First-principles data

ZnGeSe3 [No. 17] was studied in r2SCAN+rVV10, where its V/N equals 24.8 Å^3/atom. Within r²SCAN, a (100)-oriented surface of Ga2AuTi [No. 123] is found to have a specific surface energy of 1.45 J/m^2. Within HSE, Ca5Al6V4O24 [C2] is found to have a computed smallest valence-to-conduction band separation at the same k-point of 4.68 eV, a mass per unit volume of 3.25 g/cm3 and a formation energy with respect to competing phases of 99 meV atom⁻¹. AgAsSe2 [No. 15] was studied in r2SCAN+rVV10, where its V/N equals 23.6 Å^3/atom. In experiments on AgAsSe2 (R-3m), the volume is 22.54 Å³/atom (diffraction).